- tetragonal Zn₃Zr₂Nb (space group P4/mmm, no. 123): GGA-PBEsol formation energy -0.2 eV/atom
- monoclinic Ca₂Sr₂BaO₅ (space group C2/m, no. 12): GGA-PBEsol lowest optical phonon at the zone centre (negative if imaginary) 70.93 cm⁻¹, mean electronic relative permittivity 4.004, long-wavelength refractive index (mean over directions) 2.001
- zircon-type lutetium orthovanadate: LAK (remark: doubtful: it includes the strain energy of another functional's geometry) formation energy -3.3 eV/atom
- monoclinic sulphur trioxide (SO₃) (space group P2₁/c, no. 14), +2.25% biaxial strain in the (001) plane: r²SCAN+rVV10 volume 13 Å³/atom [measured: unstrained SO3 (P21/c): volume 13.78 Å³/atom (diffraction)]
- rhombohedral ZnMgSe₂ (space group R3̄m, no. 166): HSE volume 20 Å³/atom
- orthorhombic SnPbS₂ (space group Amm2, no. 38): DD-r²SCANH calculated band gap 1.0 eV [measured: SnPbS2 (Pnma): optical gap 1.05 eV]
- monoclinic HfLi₂Sr₂Se₅ (space group C2/m, no. 12): PET-MAD-S 1.6 (machine-learned potential) volume 25 Å³/atom
- hexagonal V₃WS₈ (space group P6̄m2, no. 187): r²SCAN density of states within about 0.4 eV of the Fermi level 0.206 states/eV per atom, spin polarisation near the Fermi level -53.42 %, largest spin moment on one atom 0.945 μB
- HfTi5C3N3 (space group P4mm): r²SCAN density of states within about 0.4 eV of the Fermi level 0.314 states/eV per atom
- HgSc2Se2Te2 (space group C2), on the lattice of HgGa2Se2Te2: HSE calculated smallest direct gap 2.142 eV
- orthorhombic Ga₂Ag₃Ca (space group Cmmm, no. 65), -2% biaxial strain in the (001) plane: r²SCAN density of states within about 0.2 eV of the Fermi level 0.306 states/eV per atom, mean in-plane stress, positive in tension -3.119 GPa
- Ta10NiPt (space group C2/m): DFT-LDA (remark: doubtful: it includes the strain energy of another functional's geometry) formation energy -0.1 eV/atom
- orthorhombic PdCoB₂ (space group Amm2, no. 38): HSE calculated band gap 0.0 eV
- tetragonal V₂InLuO₈ (space group I4̄m2, no. 119): MS-B86bl volume 13 Å³/atom
- monoclinic SnNa₂MgSSe₃ (space group Cm, no. 8), on the lattice of MgAg2SnSSe3: HSE calculated band gap 2.4 eV
- kesterite Cu2ZnGeS4 (space group I-4), +1.5% biaxial strain in the (110) plane: GGA-PBEsol lowest optical phonon at the zone centre (negative if imaginary) 80.59 cm⁻¹
- wurtzite-derived beryllium silicon nitride, -0.8% biaxial strain in the (001) plane: r²SCAN lattice constant a 4.931 Å, lattice constant b 5.696 Å, lattice constant c 4.684 Å, density 3.288 g/cm³, mean distance to the nearest neighbour 1.734 Å, shortest distance from Be to its first shell of neighbours 1.747 Å [measured: BeSiN2 (Pna21): a = 4.977, b = 5.747, c = 4.674 Å (diffraction, on the paper's own axes); unstrained BeSiN2 (Pna21): density 3.24 g/cm³ (298 K, X-ray)]
- B1 magnesium selenide, at 4.5 GPa: PET-OMAD-S (machine-learned potential) volume 19 Å³/atom
- tetragonal Ge₃Si₂ (space group I4₁/amd, no. 141): MS2 (remark: doubtful: it includes the strain energy of another functional's geometry) formation energy 0.0 eV/atom
- monoclinic CuBeF₄ (space group P2₁/c, no. 14): GGA-PBEsol transverse speed of sound in a polycrystal 3.150 km/s, elastic Debye temperature 494.5 K
- BaCaLaNbO6 (space group I-4): r²SCAN mean electronic relative permittivity 4.458, long-wavelength refractive index (mean over directions) 2.111, birefringence (extraordinary less ordinary index) 0.033
- In5Al3As4Sb4 (space group R3m): DFT-LDA calculated band gap 0.0 eV
- CaHgBr2 (space group R-3m): r²SCANh calculated smallest direct gap 4.379 eV
- rhombohedral GaYH₆ (space group R3̄m, no. 166), +1% biaxial strain in the (0001) plane: PET-OMAD-S (machine-learned potential) energy relative to the unstrained cell 0.850 meV/atom, mean in-plane stress, positive in tension 1.664 GPa
- alpha-molybdenum ditelluride, +2% uniaxial strain along [0001]: DD-r²SCANH calculated smallest direct gap 1.404 eV [measured: unstrained MoTe2 (P63/mmc): smallest direct gap 1.03 eV (room-temperature photoluminescence)]
- Ta2VAlN2 (space group P4/nmm): GGA-PBEsol elastic constant C33 266.0 GPa, elastic constant C44 123.4 GPa, Poisson's ratio (Hill average) 0.267, longitudinal speed of sound in a polycrystal 5.988 km/s, transverse speed of sound in a polycrystal 3.376 km/s, elastic Debye temperature 492.4 K
- rhombohedral CuIrBa₂ (space group R3m, no. 160), at 1 GPa: HSE03+SOC volume 34 Å³/atom
- Al6PAs5 (space group P-4m2): PET-MAD-S 1.6 (machine-learned potential) formation energy -0.6 eV/atom
- Y2Ag3 (space group I4/mmm): r²SCAN+D3(BJ)-ATM volume 22 Å³/atom
- tetragonal HfSrN₂ (space group P4/nmm, no. 129): PET-OMat-S (machine-learned potential) formation energy -1.5 eV/atom
- orthorhombic In₆CdZn₂W₃ (space group Fmmm, no. 69): GGA-PBEsol elastic Debye temperature 321.2 K
- rhombohedral Sn₂Mo₃V₃ (space group R32, no. 155): TM calculated band gap 0.0 eV